First-principles data

Calculations on Ba₂MoO₄ [I4/mmm] with DFT-r2SCAN yield a modulus of rigidity of 59 GPa and a Young's modulus of elasticity of 153 GPa.
Calculations on CaMgAl2Si2N6 [P1] with TASK yield a calculated difference between the minimum direct gap and the fundamental gap with the TASK functional of 0.15 eV.
Calculations on a (101) slab of AgInS₄Zn₂ [I4̄2m] with RPBE yield a RPBE ΔE_ads(*O) of 2.06 eV.
Calculations on As₂BeSi [Pca2₁] with r²SCAN+rVV10 yield a modulus of rigidity of 64 GPa and a Young's modulus of elasticity of 153 GPa.
Calculations on BeCdSe₂ [I4̄2d] with QSGW yield a calculated electronic band gap of 3.68 eV.
With DFT-r2SCAN, we obtain for Ni₆SiSn₂ [P6̄2m] a bulk modulus B0 of 156 GPa.
With DFT-r2SCAN, we obtain for Cl₅CuK₄ [P2/c] a modulus of rigidity of 7 GPa and a Young's modulus of elasticity of 18 GPa.
Calculations on BaP₄Re₁₀Ta₃₆ [P4/mmm] with r²SCAN+rVV10 yield a bulk modulus B0 of 189 GPa.
Calculations on Ga₃KPt₄ [P4/mmm] with r²SCAN+rVV10 yield an average volume per atom of 18.0 Å³ per atom.
Calculations on a (011̄1) slab of BaLi₂P₂Sr [P3̄m1] with DFT-r2SCAN (remark: perhaps lowered by a distortion) yield a surface energy per unit area of 0.69 J/m².
Calculations on Al₂GeTe₂ [P3m1] with r²SCAN+rVV10 yield a bulk modulus B0 of 29 GPa.
Calculations on AlAsO4 [I41md] with DFT-r2SCAN yield an average volume per atom of 9.0 Å³ per atom. As measured, AlAsO4 (P3121) has a volume of 13.68 Å³/atom (diffraction).